Simulation summary

1. Zn3Al2SnO8 (space group Cm): AM05 (remark: doubtful: it includes the strain energy of another functional's geometry) ΔH_f -2.01 eV/atom
2. Zr₂TiVC₄ (space group Pmmm, no. 47), +3% axial strain along [100] at fixed cross-section: DFT (PBE) DOS within ~0.2 eV of E_F 0.332 states/eV per atom, total energy per atom referenced to zero strain 13.65 meV atom⁻¹, uniaxial stress (+ tensile, − compressive) 12.53 GPa
3. ilmenite LiNbO₃: SevenNet-0 (machine-learned potential) average volume per atom 11.7 A^3/atom; vs measured: volume 11.26 Å³/atom (diffraction)
4. ordered TiGa₀.₅Al₀.₅ (space group Pmm2, no. 25), +3% axial strain along [100] at fixed cross-section: PET-OMat-S (machine-learned potential) total energy per atom referenced to zero strain 7.417 meV atom⁻¹, uniaxial stress (+ tensile, − compressive) 4.749 GPa
5. fcc Cu: DFT (PBE) DOS within ~0.2 eV of E_F 0.300 states/eV per atom, mean Fermi velocity ⟨v_F⟩ 10.89 10⁵ m/s
6. SrGaGeH (space group P3m1), -2% biaxial strain in the (10-10) plane: DFT (PBE) minimum optical phonon frequency ω_min at the Γ point (imaginary modes negative) 113.8 1/cm
7. BiSbTe₃, two-dimensional structure, -0.5% in-plane biaxial strain: DFT (PBEsol) m_h* (harmonic average over directions) 0.475 m_0, total energy per atom referenced to zero strain 0.384 meV atom⁻¹, average in-plane stress σ_2D (+ tensile, − compressive) -0.377 N/m
8. Pt₂NCl (space group P-4m2, no. 115), +0.8% (001) biaxial strain: HSE06 hybrid DFT calculated bandgap 0.00 eV
9. Pb₂Si₆C₅Ge₃ (space group P3m1, no. 156): DFT-LDA (remark: doubtful: it includes the strain energy of another functional's geometry) ΔH_f 0.36 eV/atom
10. La₂TeO₆ (space group R-3, no. 148): DFT (PBE) (remark: doubtful) average volume per atom 15.2 A^3/atom
11. ordered Mg₀.₇₅Zn₀.₂₅O (space group C2/m, no. 12), -3.6% (001) biaxial strain: PET-OMAD-S+D3(BJ) (machine-learned potential) average volume per atom 8.8 A^3/atom
12. ordered GaAs₀.₇₅P₀.₂₅ (space group P-43m, no. 215): WC ν_VRH 0.242, Vickers hardness (empirical model) 6.640 GPa, longitudinal sound speed in the polycrystalline material 5.124 km s⁻¹, polycrystalline shear wave velocity 2.989 km s⁻¹, θ_D from elastic constants 349.4 K
13. L10 AuCu (space group P4/mmm), at 1.5 GPa: WC average volume per atom 14.2 A^3/atom; vs measured: AuCu (P4/mmm) at ambient pressure: volume 14.39 Å³/atom (diffraction)
14. ordered Sn₀.₅Si₀.₅O₂ (space group Pnc2, no. 30): DFT (PBEsol) average volume per atom 9.8 A^3/atom
15. cubic K₃Bi (space group Fm-3m, no. 225): HSE06 hybrid DFT calculated E_g (direct) 0.739 eV
16. FeCo2Ni (space group P4/mmm): r2SCAN meta-GGA net magnetization 1.76 μ_B/atom
17. SnPtSe₄ (space group P2/m, no. 10), at 6 GPa: PBE+D3(BJ) lattice parameter along the a axis 4.938 angstrom, b-axis lattice constant 3.783 angstrom, lattice parameter c 6.530 angstrom, ρ 8.571 g/cc, nearest-neighbor distance averaged over all atoms 2.543 angstrom, average distance from the Sn site to its 6 nearest neighbors 2.684 angstrom
18. FeSi-type CoSi, +3.6% (001) biaxial strain: MACE-MPA-0 (machine-learned potential) minimum optical phonon frequency ω_min at the Γ point (imaginary modes negative) 132.4 1/cm
19. ordered AlP₀.₅As₀.₅ (space group Pmn2₁, no. 31): r2SCAN meta-GGA ΔH_f -0.69 eV/atom
20. PbSnO₂, two-dimensional structure, +0.8% in-plane biaxial strain: SevenNet-l3i5 (machine-learned potential) total energy per atom referenced to zero strain 0.854 meV atom⁻¹, average in-plane stress σ_2D (+ tensile, − compressive) 0.428 N/m
21. Zn₆As₃BrCl₂ (space group P31m, no. 157), lattice parameters set to Zn₆P₃BrCl₂ values: PBE+D4 DOS within ~0.4 eV of E_F 0.103 states/eV per atom
22. B2 PdAl (space group Pm-3m), at 5 GPa: r2SCAN meta-GGA (remark: without LO-TO splitting) ω_max(Γ) 256 1/cm
23. FeCoPt (space group Imm2, no. 44), uniaxial strain ε = +1% along [010]: EAM (force field) average volume per atom 12.1 A^3/atom
24. ordered Mg₀.₄Zn₀.₆O (space group Imm2, no. 44), -1.5% (010) biaxial strain: rigid-ion Morse (force field) average volume per atom 11.7 A^3/atom
25. TaRu (space group P4/mmm), -2% biaxial strain in the (001) plane: DFT (PBE) lattice parameter along the a axis 2.998 angstrom, lattice parameter c 3.505 angstrom, ρ 14.86 g/cc, nearest-neighbor distance averaged over all atoms 2.751 angstrom, d_min(Ta–first shell) 2.751 angstrom, d_max from Ta to its first coordination shell 3.505 angstrom; vs measured: unstrained TaRu (L1_0, P4/mmm): density 14.83 g/cm³; unstrained TaRu (P4/mmm): a = 3.155, c = 3.206 Å (diffraction)
26. TaWB₄ (space group P-6m2, no. 187): DFT (PBE) ρ 11.85 g/cc, nearest-neighbor distance averaged over all atoms 1.950 angstrom, lattice parameter along the a axis 3.036 angstrom, lattice parameter c 14.34 angstrom, average distance from the Ta site to its 10 nearest neighbors 2.412 angstrom
27. BaAl₂TiO₆ (space group R32, no. 155): DFT (PBE) calculated E_g (direct) 1.732 eV
28. AgCl (space group F-43m): B3LYP calculated bandgap 2.56 eV; vs measured: AgCl (phase not stated): band gap 3.2 eV (50 K)
29. AsSbSeTe₂ (space group R3m, no. 160): r²SCAN+rVV10 CBM effective mass 0.35 m_0
30. TaNbMo₂P₄ (space group Amm2, no. 38): r2SCAN meta-GGA lattice parameter along the a axis 3.276 angstrom, b-axis lattice constant 6.492 angstrom, lattice parameter c 11.39 angstrom, ρ 8.082 g/cc, nearest-neighbor distance averaged over all atoms 2.476 angstrom, d_min(Nb–first shell) 2.504 angstrom
31. GaAl4P4As (space group R3m), at 2 GPa: r2SCAN meta-GGA static relative permittivity 9.9
32. cubic perovskite BaZrO₃: PET-OMat-S (machine-learned potential) minimum optical phonon frequency ω_min at the Γ point (imaginary modes negative) 100.2 1/cm